| Crystal | Space group | System | expt. | Method | Result |
|---|---|---|---|---|---|
| NbMo3S8 | Pmm2, no. 25 | (010) biaxial strain, ε = -2.4% | - | PBE+D3(BJ) | density of states within about 0.4 eV of the Fermi energy 0.254 states/eV per atom; energy relative to the unstrained structure 18.36 meV per atom; average in-plane stress (tensile positive) -7.046 GPa |
| Fe2PO5 | Imma | - | Fe2PO5 (Pnma): ordered moment = 4.22 μB (for Fe, the larger of two iron sites, at 12.1 K) | PBEsol | density of states within about 0.4 eV of the Fermi energy 0.526 states/eV per atom; largest single-site spin moment (m_max) 3.544 Bohr magnetons |
| Y3Pd4 | R-3, no. 148 | - | - | PBEsol | density of states within about 0.4 eV of the Fermi energy 0.524 states/eV per atom |
| CuS2 | Pa-3 | -3% uniaxial strain along [111], other dimensions held | - | r2SCAN | density of states within about 0.4 eV of the Fermi energy 0.489 states/eV per atom; applied uniaxial stress (σ > 0 for tension) -4.939 GPa |
| CoAg3Cu2Sn6 | P-3m1, no. 164 | - | - | PW91 | density of states within about 0.4 eV of the Fermi energy 0.455 states/eV per atom |
| Tl2Pb2CrO6 | I4/mmm, no. 139 | - | - | PBE+rVV10L+U | density of states within about 0.4 eV of the Fermi energy 0.416 states/eV per atom; DOS spin polarization near EF 33.92 %; largest single-site spin moment (m_max) 2.072 Bohr magnetons |
| La7Ni3 | P63mc | +2% biaxial strain in the (10-10) plane | - | optB86b-vdW | density of states within about 0.4 eV of the Fermi energy 1.194 states/eV per atom |
| Ag10Cu2Sn3Sb | Pm, no. 6 | -1.6% [010] uniaxial strain | - | PBE | density of states within about 0.4 eV of the Fermi energy 0.257 states/eV per atom |
| WAsBr | P-6m2, no. 187 | - | - | PBEsol | density of states within about 0.4 eV of the Fermi energy 0.521 states/eV per atom |
| Mo3ReS5Se3 | Pm, no. 6 | - | - | optB86b-vdW | density of states within about 0.4 eV of the Fermi energy 0.253 states/eV per atom |
| WMo2N3 | P6_3/mmc, no. 194 | pressure: 2.5 GPa | - | PBE | density of states within about 0.4 eV of the Fermi energy 0.466 states/eV per atom |
| CoNi3Si8 | P4/mmm | +1% biaxial strain in the (001) plane | - | LDA | density of states within about 0.4 eV of the Fermi energy 0.224 states/eV per atom |
| Hf2WVO8 | C2/m | -3% biaxial strain in the (001) plane, other dimensions held | - | PBE | density of states within about 0.4 eV of the Fermi energy 0.438 states/eV per atom; DOS spin polarization near EF 63.02 %; largest single-site spin moment (m_max) 1.962 Bohr magnetons; energy relative to the unstrained structure 33.19 meV per atom; average in-plane stress (tensile positive) -14.78 GPa |
| ordered Hf0.5Zr0.5WO4 | P2/m, no. 10 | - | - | AM05 | density of states within about 0.4 eV of the Fermi energy 0.541 states/eV per atom |
| Hf6C5 | C2/m, no. 12 | biaxially strained by +2.4% in the (001) plane, cell otherwise fixed | - | LDA | density of states within about 0.4 eV of the Fermi energy 0.243 states/eV per atom; energy relative to the unstrained structure 24.98 meV per atom; average in-plane stress (tensile positive) 11.99 GPa |
| Ti5NbN6 | C2/m, no. 12 | (001) biaxial strain, ε = +1.5% | - | PBEsol | density of states within about 0.4 eV of the Fermi energy 0.426 states/eV per atom; energy relative to the unstrained structure 8.208 meV per atom; average in-plane stress (tensile positive) 8.972 GPa |
| RuIrCu6Al8 | Cmmm, no. 65 | - | - | PBEsol | density of states within about 0.4 eV of the Fermi energy 0.297 states/eV per atom |
| Sn3Pb3C4Ge2 | P3m1, no. 156 | pressure: 1.5 GPa | - | rev-vdW-DF2 | density of states within about 0.4 eV of the Fermi energy 0.212 states/eV per atom |
| Hf3Si5C4Ge4 | Pm, no. 6 | - | - | r2SCAN | density of states within about 0.4 eV of the Fermi energy 0.286 states/eV per atom |
| Si3CGe2 | Cm | +2% biaxial strain in the (010) plane | - | WC | density of states within about 0.4 eV of the Fermi energy 0.162 states/eV per atom |
| Zr3W2Si3 | P6_3/mcm, no. 193 | +3.6% [11-20]/[1-100] shear strain | - | PBEsol | density of states within about 0.4 eV of the Fermi energy 0.531 states/eV per atom; energy relative to the unstrained structure 5.217 meV per atom; shear stress τ 2.962 GPa |
| Sn6C5Ge | P3m1, no. 156 | pressure: 4 GPa | - | revTPSS | density of states within about 0.4 eV of the Fermi energy 0.150 states/eV per atom |
| Cu12Sn2SiGe | Fmm2 | -3% biaxial strain in the (010) plane | - | PW91 | density of states within about 0.4 eV of the Fermi energy 0.254 states/eV per atom |
| Zr3Nb3C2N4 | P4mm | +3% biaxial strain in the (001) plane | - | PBE | density of states within about 0.4 eV of the Fermi energy 0.389 states/eV per atom; average in-plane stress (tensile positive) 16.29 GPa |
| HfNbC2 | R-3m, no. 166 | - | - | PBE | density of states within about 0.4 eV of the Fermi energy 0.312 states/eV per atom; configurational energy (P4/mmm ordering taken as zero) -17.60 meV per atom |
| AuCu9In2 | Cmmm, no. 65 | pressure: 6 GPa | - | r2SCAN | density of states within about 0.4 eV of the Fermi energy 0.294 states/eV per atom |
| Ta3Mo2VC6 | Pm, no. 6 | biaxially strained by -4.5% in the (100) plane, cell otherwise fixed | - | PBE | density of states within about 0.4 eV of the Fermi energy 0.412 states/eV per atom; energy relative to the unstrained structure 119.1 meV per atom; average in-plane stress (tensile positive) -43.05 GPa |
| HfTi2Ta3N6 | Pmm2, no. 25 | +1.5% [001] uniaxial strain, lateral dimensions fixed | - | AM05 | density of states within about 0.4 eV of the Fermi energy 0.424 states/eV per atom |
| MgNi4S6 | R-3 | -1.5% uniaxial strain along [0001] | - | r2SCAN | density of states within about 0.4 eV of the Fermi energy 0.577 states/eV per atom; energy relative to the unstrained structure 1.433 meV per atom; applied uniaxial stress (σ > 0 for tension) -1.947 GPa |
| FeZn13 | C2/m | - | - | AM05 | density of states within about 0.4 eV of the Fermi energy 0.302 states/eV per atom |
| ZrTaSi | Pnma, no. 62 | - | - | PBEsol | density of states within about 0.4 eV of the Fermi energy 0.550 states/eV per atom |
| Hf2TiCN2 | Pm, no. 6 | - | - | PBEsol | density of states within about 0.4 eV of the Fermi energy 0.307 states/eV per atom |